r²SCAN run on Fe3 Ni5 Pt2 [P4/mmm, tetragonal] (remark: doubtful: it includes the strain energy of another functional's geometry) finished: ΔHf = -0.1 eV per atom
rVV10 run on C20H18 [C2, monoclinic], (001) plane strained biaxially by +3.6% finished: atomic volume = 9 Å³ per atom; vs experiment: unstrained C20H18 (C2): volume = 9.16 Å³/atom (130 K, diffraction)
r²SCAN run on Ag2 Hf1 O6 S1 [Fm-3m, cubic], pressurized to 10 GPa finished: calculated VBM–CBM gap = 2.8 eV
r²SCAN run on Ca2 Nb2 O7 [C2/m, monoclinic], (001) plane strained biaxially by +2% finished: longest O–X distance (X = first-shell neighbor) = 1.925 Å, strain perpendicular to the (001) plane = -2.443 %
LAK run on KMgCl3 [Pm-3m] finished: calculated VBM–CBM gap = 5.6 eV
SG4 run on Be3 Mg1 Se1 Te3 [R3m, rhombohedral] finished: calculated VBM–CBM gap = 1.9 eV
r²SCAN run on Sc2Cu6Ge [C2/m], at 9 GPa finished: calculated VBM–CBM gap = 0.0 eV
r²SCAN run on Se4 Sr1 Y2 [P2/m, monoclinic] finished: S-wave velocity of the polycrystalline material = 2.492 km s⁻¹, elastic Debye temperature θD = 263.3 K
HSE06 run on As2 Ge1 Pb1 [I-42d, tetragonal], pressurized to 1 GPa finished: calculated minimum direct band gap = 0.239 eV
PBEsol run on Ru8Ag [I4/mmm] finished: magnetization M = 0.3 Bohr magnetons per atom
HSE06 run on MnCdAl2 [I4/mmm] finished: magnetization M = 0.0 Bohr magnetons per atom
PBEsol run on Fe1 Hg1 La2 O6 [R-3, rhombohedral] (remark: doubtful) finished: atomic volume = 13 Å³ per atom
PBEsol run on Nb1 Sc1 Ta1 [P3m1, trigonal] finished: elastic Debye temperature θD = 276.5 K
LDA run on Ga4Se3S [P63mc] finished: electron band mass = 0.13 m₀
rMS-RPBEl run on Fe2 Mn1 Ni7 Pd2 [Pmm2, orthorhombic], (001) plane strained biaxially by +3% finished: D(E) averaged from about 0.4 eV below to about 0.4 eV above EF = 0.639 states/eV per atom, spin polarization around the Fermi energy = -50.56 %, maximum site-projected spin moment = 3.662 Bohr magnetons
r²SCAN run on Mn1 O1 P1 Si1 [Pmc2_1, orthorhombic] finished: magnetization M = 1.0 Bohr magnetons per atom
HSE06 run on Cu2 S4 Si1 Sr1 [P-42c, tetragonal], pressurized to 3 GPa finished: atomic volume = 21 Å³ per atom
r²SCAN run on Ag1 Au1 K2 Se2 [C2/m, monoclinic], in the unit cell of K2AgAuS2 finished: S-wave velocity of the polycrystalline material = 1.405 km s⁻¹, elastic Debye temperature θD = 156.8 K
r²SCAN run on scheelite CaWO4 finished: onset energy of strong light absorption (abs. coeff. 10/μm) = 4.924 eV, R(589 nm) = 12.91 %, refractive index at 589 nm = 2.122, optical constant k at λ = 589 nm = 0.000, refractive index at 193 nm = 2.043, optical constant k at λ = 193 nm = 0.784; vs experiment: refractive index = 1.9368 (scheelite, single crystal)
r²SCAN run on Cd1 Hg2 Se3 [F222, orthorhombic] finished: calculated density = 8.686 g/cm3, mean nearest-neighbour (NN) spacing = 2.804 Å, mean bond length between the Se site and its 6 nearest neighbours = 2.944 Å
HSE06 run on Cu1 Ti1 V1 [Cmmm, orthorhombic] (remark: without LO-TO splitting) finished: highest phonon wavenumber at q = 0 (without LO–TO splitting) = 341 cm⁻¹
LDA run on Al6 Bi1 Ga2 P6 Sb1 [Cm, monoclinic] (remark: doubtful: the average over energy may be far from the value at the Fermi level itself, and can even change the other way) finished: D(E) averaged from about 0.4 eV below to about 0.4 eV above EF = 0.111 states/eV per atom
r2SCAN+D3(BJ) run on F2 O1 [Pnma, orthorhombic] finished: minimum pair distance r_min around O sites = 1.416 Å
OFR2 run on MnCo7 [Fm-3m] (remark: doubtful: it includes the strain energy of another functional's geometry) finished: ΔHf = 0.0 eV per atom
rSCAN run on Al1 O7 Sc1 Zn4 [P6_3/mmc, hexagonal] finished: calculated minimum direct band gap = 2.411 eV
r²SCAN run on HfZrSi4C6 [Cm], +2% biaxial strain in the (001) plane finished: harmonic average of the effective mass of holes over crystal directions = 0.928 m₀, energy relative to the unstrained structure = 9.447 meV atom⁻¹, mean in-plane stress σ∥ (positive = tensile) = 6.439 GPa
HSE12s run on Co1 Pd2 [C2/m, monoclinic], antiferromagnetic order between adjacent (010) planes finished: D(E) averaged from about 0.4 eV below to about 0.4 eV above EF = 0.277 states/eV per atom, maximum site-projected spin moment = 2.669 Bohr magnetons
optB88-vdW run on Ba1 Cd1 Sb2 [P4/nmm, tetragonal] finished: atomic volume = 34 Å³ per atom
r²SCAN run on Al1 Co8 Fe4 Si3 [Pm-3m, cubic], +3% biaxial strain in (001), no Poisson relaxation finished: magnetization M = 1.4 Bohr magnetons per atom
r²SCAN run on V2CuSi [Ama2] finished: D(E) averaged from about 0.2 eV below to about 0.2 eV above EF = 0.772 states/eV per atom
r²SCAN run on GdAgSe2 [I41md], at 1.5 GPa finished: magnetization M = 1.8 Bohr magnetons per atom
PBEsol run on Bi2 Cu1 O6 Pt1 [R3, rhombohedral] finished: magnetization M = 0.1 Bohr magnetons per atom